DFT results

formula; symmetry; system; experiment; functional; result
NbP2; C2/m; +1% biaxial strain in the (001) plane; -; AM05; "strain energy per atom 2.891 meV atom⁻¹; average of the two in-plane principal stresses (tension taken as positive) 3.166 GPa"
rhombohedral NaNCO; R3m, #160; -; formation enthalpy -405 kJ/mol (298.15 K, critically evaluated thermochemical data); RPA@r²SCAN; E_form -1.03 eV per atom
CaCuAgIn; F-43m; -; -; DFT-HSE06; calculated band gap 0.00 eV
Ta2ZrCN2; Pm; -; -; DFT-PBEsol; "mean density of states in a window of roughly ±0.4 eV centred on EF 0.445 states/eV per atom; maximum phonon frequency at Γ (simulation cell) 725.0 cm-1"
tetragonal NbZn₂Al₃; P4/mmm, #123; -; -; PET-OMAD-S (machine-learned potential); "G_VRH 24.16 GPa; polycrystalline Young's modulus (Hill) 66.88 GPa; c11 175.2 GPa; c12 68.03 GPa; c13 47.66 GPa; c33 186.8 GPa"
orthorhombic YInO₃ (yttrium indate); Pnma, #62; -; -; optB88-vdW; calculated smallest direct gap 2.860 eV
OsOBr2; Immm; -; -; vdW-DF-cx; E_form -0.92 eV per atom
orthorhombic Ta₃Ir₆CuAu₂; Immm, #71; -; -; DFT-PBEsol; "speed of sound (longitudinal, polycrystalline) 4.868 km s⁻¹; transverse sound velocity vt of the polycrystalline aggregate 2.572 km s⁻¹; Debye temperature from elastic wave velocities 346.9 K"
hexagonal LaIrGe; P-6m2, #187; -; -; DFT-PBEsol; E_form -0.76 eV per atom
trigonal AlInWO₆; P312, #149; -2% equibiaxial strain in (10-10); -; DFT-r2SCAN; volume 10.3 Å³/atom
monoclinic SiSSe; Cc, #9; -; -; HSE06+BSE; index of refraction n at a wavelength of 589 nm accounting for electron-hole attraction 2.612
TaReS3Se; P3m1; -; -; rVV10; E_form -0.65 eV per atom
trigonal ZrSSe; P3m1, #156; P = 4.5 GPa; -; r²SCAN+D3(BJ); "a-axis lattice constant 3.655 Å; lattice parameter c 5.671 Å; density ρ 5.119 g/cc; mean NN distance 2.577 Å; d_min(S–first shell) 2.534 Å; distance from S to its farthest first-shell neighbor 2.534 Å"
rhombohedral Sr₂BiI; R-3m, #166; -; -; evGW0@r²SCAN; calculated band gap 1.95 eV
orthorhombic NbIrSi₂; Pmc2₁, #26; -; -; DFT-r2SCAN; mean density of states in a window of roughly ±0.2 eV centred on EF 0.310 states/eV per atom
TaCu2Al; P4mm; -; -; HSE03; "mean density of states in a window of roughly ±0.2 eV centred on EF 0.341 states/eV per atom; average Fermi velocity 6.574 10⁵ m/s"